DFT results

orthorhombic AuSn₂In₂ in C222
functional: DFT-PBEsol
electronic density of states near the Fermi level (within about 0.2 eV): 0.380 states/eV per atom

monoclinic Bi₇As₃ in Cm
functional: DFT (LDA)
remark: doubtful
electronic density of states near the Fermi level (within about 0.2 eV): 0.144 states/eV per atom

orthorhombic RuMnO₄ in Cmmm
functional: DFT-PBEsol
remark: doubtful
electronic density of states near the Fermi level (within about 0.2 eV): 0.508 states/eV per atom
spin polarization near the Fermi level: 25.79 %
maximum atom-resolved spin moment: 2.328 Bohr magnetons

D022 TaPd₃
functional: DFT-PBEsol
electronic density of states near the Fermi level (within about 0.2 eV): 0.356 states/eV per atom
average Fermi velocity: 5.331 10⁵ m/s
direction-averaged Drude plasma frequency: 4.479 eV
Drude ħω_p (ab-plane component): 4.665 eV
Drude plasma frequency for light polarized along c: 4.081 eV
mean ρ0 × λ over crystal directions: 14.80 10⁻¹⁶ Ω m²

rhombohedral Ga₂TeS in R3̄m
functional: DFT-r2SCAN
electronic density of states near the Fermi level (within about 0.2 eV): 0.399 states/eV per atom
average Fermi velocity: 8.909 10⁵ m/s

C15 NaPt₂
functional: AM05
remark: doubtful
electronic density of states near the Fermi level (within about 0.2 eV): 0.388 states/eV per atom

tetragonal Ba₂TiVO₆ in P4/mmm
functional: DFT-PBEsol
electronic density of states near the Fermi level (within about 0.2 eV): 0.260 states/eV per atom
spin polarization near the Fermi level: 37.80 %
maximum atom-resolved spin moment: 0.518 Bohr magnetons

B2 YZn, P = 6 GPa
functional: DFT-PBE
electronic density of states near the Fermi level (within about 0.2 eV): 1.139 states/eV per atom
average Fermi velocity: 2.858 10⁵ m/s
direction-averaged Drude plasma frequency: 4.134 eV
mean ρ0 × λ over crystal directions: 9.849 10⁻¹⁶ Ω m²

monoclinic ZrTiSiGe in Pm
functional: DFT-PBEsol
electronic density of states near the Fermi level (within about 0.2 eV): 0.550 states/eV per atom

tetragonal WMoSe₆ in P4mm
functional: DFT (LDA)
remark: doubtful
electronic density of states near the Fermi level (within about 0.2 eV): 0.321 states/eV per atom

Pt2ReGa in Fm-3m, on the lattice of Pt2MnGa
functional: WC
electronic density of states near the Fermi level (within about 0.2 eV): 1.089 states/eV per atom
average Fermi velocity: 3.012 10⁵ m/s
maximum atom-resolved spin moment: 0.000 Bohr magnetons

ZrMoS₄, sheet
functional: DFT-PBEsol
electronic density of states near the Fermi level (within about 0.2 eV): 0.579 states/eV per atom

orthorhombic HfTaGeO₆ in Imm2, P = 10 GPa
functional: DFT-PBEsol
electronic density of states near the Fermi level (within about 0.2 eV): 0.094 states/eV per atom

hexagonal InMnO₃ in P6₃/mmc, biaxially strained by -2.4% in the (0001) plane
functional: TPSS
remark: not the ground state
electronic density of states near the Fermi level (within about 0.2 eV): 0.155 states/eV per atom
spin polarization near the Fermi level: -13.34 %
maximum atom-resolved spin moment: 3.351 Bohr magnetons
lab value: InMnO3 (P63cm): ordered moment = 3.25 μB (for Mn, at 1.5 K, by neutron diffraction, on a powder)

hexagonal NbMoN₂ in P6̄m2, P = 5 GPa
functional: r2SCAN+rVV10
electronic density of states near the Fermi level (within about 0.2 eV): 0.426 states/eV per atom
average Fermi velocity: 5.051 10⁵ m/s

orthorhombic IrPdSi₂ in Pmn2₁
functional: DFT (LDA)
electronic density of states near the Fermi level (within about 0.2 eV): 0.185 states/eV per atom